Simulation summary

We ran r2SCAN on Pb4B5P5O24 (R3) and found that its V/N is 12.2 Å³ per atom.
When Li2ZrC3N6 (R-3c) is calculated with r2SCAN+rVV10, the V/N is 11.3 Å³ per atom.
When Cs2LiTaS4 (Fddd) is calculated with r2SCAN, the V/N is 33.0 Å³ per atom.
When K3Zn2F7 (I4/mmm) is calculated with r2SCAN, the V/N is 14.4 Å³ per atom. Experiment gives it a volume of 14.60 Å³/atom (diffraction).
We ran r2SCAN on RbTaO4H2 (Pmn2_1) and found that its V/N is 12.2 Å³ per atom.
When NaInTi2O2 (P-6m2) is calculated with r2SCAN, the V/N is 13.6 Å³ per atom.
When HTeO2Cl (P212121) is calculated with r2SCAN+D4, the V/N is 15.9 Å³ per atom.
When ReK5O6 (C2/m) is calculated with r2SCAN, the V/N is 16.5 Å³ per atom.
We ran r2SCAN on PbNaP (P6_3/mmc) and found that its V/N is 23.3 Å³ per atom.
We ran PBE on KTe (P63/mmc) and found that its V/N is 43.1 Å³ per atom. In the lab, it shows a volume of 42.70 Å³/atom (diffraction).
We ran r2SCAN+rVV10 on Cs2Ge2Br3Cl3 (P1) and found that its V/N is 33.8 Å³ per atom.
We ran PBEsol on Be2Pd3La (P6/mmm) and found that its V/N is 15.2 Å³ per atom.
We ran r2SCAN+rVV10 on TlCsI3 (Cmcm) and found that its V/N is 43.4 Å³ per atom.
When CaLu2Po4 (Cmmm) is calculated with r2SCAN+rVV10, the V/N is 33.9 Å³ per atom.
We ran r2SCAN+rVV10 on Ga2In3RbTe8 (C2/m) and found that its V/N is 33.3 Å³ per atom.
When Cd2PbAs2 (P-3m1) is calculated with r2SCAN, the V/N is 25.4 Å³ per atom.